formula & space group & case & functional & remark & electron effective mass [electron masses] & lab value \\
\hline
AsBr2ClSr3 & No. 123 & -0.5% biaxial strain in the (001) plane & r2SCAN & - & 0.40 & - \\
Br2HTl & No. 140 & +3% shear strain between [110] and [001] & LDA & - & 0.31 & - \\
bismuth oxyselenide & No. 139 & -1.5% uniaxial strain along [100] & r2SCAN & doubtful: the result may have an error that comes from the set-up or the analysis & 0.19 & unstrained Bi2O2Se (I4/mmm): electron mass 0.37 m_e (along c) \\
N2O & Pnma & - & r2SCAN+D3(BJ) & - & 1.89 & - \\
bismuth selenide iodide & No. 11 & +1% biaxial strain in the (100) plane & r2SCAN+D3(BJ) & - & 0.26 & - \\
Cu2NaS4Sb & No. 121 & - & N12 & - & 0.21 & - \\
C2SiTi & No. 186 & -0.75% uniaxial strain along [11-20] & LDA & - & 0.65 & - \\
Ag2Cl6KP & No. 146 & - & PBEsol & - & 1.19 & - \\
GaH5Na2 & No. 123 & on the lattice of Na2AlH5 & SCAN & - & 0.38 & - \\
BaO6PdSe2 & No. 15 & - & r2SCAN & doubtful & 3.09 & - \\
C7H5Br2NO2 & P-1 & -1.5% uniaxial strain along [001] & r2SCAN+D3(BJ) & doubtful & 5.66 & - \\
Bi2GaS6Sb & No. 160 & at 1.5 GPa & BEEF-vdW & - & 0.29 & - \\
GeSi13 & No. 8 & +1.6% uniaxial strain along [010] & LDA & - & 0.27 & - \\
Cd4ZnSTe4 & R3m & - & OFR2 & - & 0.09 & - \\
cadmium monosulfide & No. 160 & -3% uniaxial strain along [1-100] & r2SCAN & - & 0.15 & unstrained CdS (P63mc): electron mass 0.2 m_e (300 K) \\
ordered Sn0.25Ge0.75O2 & No. 12 & -1% uniaxial strain along [100] & r2SCAN & - & 0.24 & - \\
ordered NaZnAs0.5P0.5 & No. 115 & - & TPSS & doubtful: the gap is so narrow that the bands may be inverted & 0.03 & - \\
Li10Zn4O9 & P42/nmc & +0.5% biaxial strain in the (001) plane & PBEsol & - & 0.50 & - \\
Al4As3Sb & R3m & +1% uniaxial strain along [0001] & PBEsol & - & 0.32 & - \\
SSc2Se2 & No. 12 & - & AM05 & - & 0.38 & - \\
cubic perovskite sodium metatantalate & - & - & r2SCAN & doubtful & 0.42 & - \\
C4H10N2O4 & No. 19 & -0.5% biaxial strain in the (001) plane & r2SCAN+D3(BJ)-ATM & - & 3.18 & - \\
Ba3V2O8 & R-3m & - & r2SCAN & - & 2.17 & - \\
Li5PO & P4/mmm & - & MS2 & - & 0.47 & - \\
rubidium lead trichloride & No. 167 & on the lattice of RbPbBr3 & LDA & - & 0.49 & - \\
Ag2AlF6Na & No. 225 & at 4.5 GPa & PBEsol & - & 0.45 & - \\
Ag2AsGaSe4 & No. 82 & - & AM05 & - & 0.39 & - \\
Ba2Ni3O8 & C2/m & - & r2SCAN & - & 2.02 & - \\
HgZn5S5Se & P3m1 & - & AM05 & - & 0.14 & - \\
O2Pb2Se2Zr & No. 139 & +3% uniaxial strain along [110] & HSE06 & - & 0.28 & - \\
ordered Sr0.75Ca0.25O3 & No. 5 & +5.4% shear strain between [010] and [001] & HSE06 & - & 1.25 & - \\
C9H5N & No. 2 & +1.5% biaxial strain in the (001) plane & HSE06+D3(BJ) & - & 1.90 & - \\